{"formula": "Au3InPd2", "sg": "No. 187", "case": "with the lattice vectors of Au3Ag2In", "xc": "HSE06", "calculated band-gap energy [eV]": 0.00}
{"formula": "Cu3AsSe3S", "sg": "R3m", "xc": "HSE12", "calculated band-gap energy [eV]": 0.00}
{"formula": "MgO6Ta2", "sg": "No. 136", "case": "uniaxial strain ∥ [110]: +1.6%", "xc": "HSE06", "calculated band-gap energy [eV]": 4.42, "experimental value": "unstrained MgO6Ta2 (P42/mnm): band gap = 4.28 eV (absorption edge in optical transmission)"}
{"formula": "YLuNb2O8", "sg": "Cm", "xc": "HSE06", "⟨d⟩ from the Y site to its 6 NNs [Å]": 2.251}
{"formula": "CdHg3S2Se2", "sg": "No. 35", "xc": "TASK", "calculated band-gap energy [eV]": 0.48}
{"formula": "CoMo3", "sg": "No. 12", "xc": "rev-vdW-DF2", "average DOS within approximately ±0.4 eV of the Fermi level [states/eV per atom]": 1.125, "electron spin polarization in an energy window around EF [%]": -15.01, "maximum atom-resolved spin moment [μ_B]": 1.145}
{"formula": "AlCuRhSc", "sg": "No. 216", "xc": "HSE06", "calculated band-gap energy [eV]": 0.00}
{"formula": "Hg2SnTe4Zn", "sg": "No. 25", "xc": "PBEsol", "calculated band-gap energy [eV]": 0.00}
{"formula": "InYO2", "sg": "R-3m", "xc": "SevenNet-l3i5 (machine-learned potential)", "single-crystal elastic constant C44 [GPa]": 18.62, "Poisson's ratio (Hill)": 0.330, "polycrystalline longitudinal elastic wave velocity vl [km s⁻¹]": 4.729, "isotropic aggregate VS [km s⁻¹]": 2.382, "Debye characteristic temperature from elastic data [K]": 308.2}
{"formula": "CdPb3SnTe5", "sg": "No. 160", "xc": "r2SCAN", "K0 [GPa]": 45}
{"formula": "Na3InP2", "sg": "Ibam", "case": "-3% biaxial strain in the (001) plane", "xc": "HSE06", "calculated band-gap energy [eV]": 1.59, "experimental value": "unstrained Na3InP2 (P21/c): band gap = 1.37 eV (powder, UV-Vis reflectance)"}
{"formula": "Cd4Hg2SSe4Te", "sg": "No. 8", "xc": "PET-OMAD-S (machine-learned potential)", "average volume per atom [Å3/atom]": 28.7}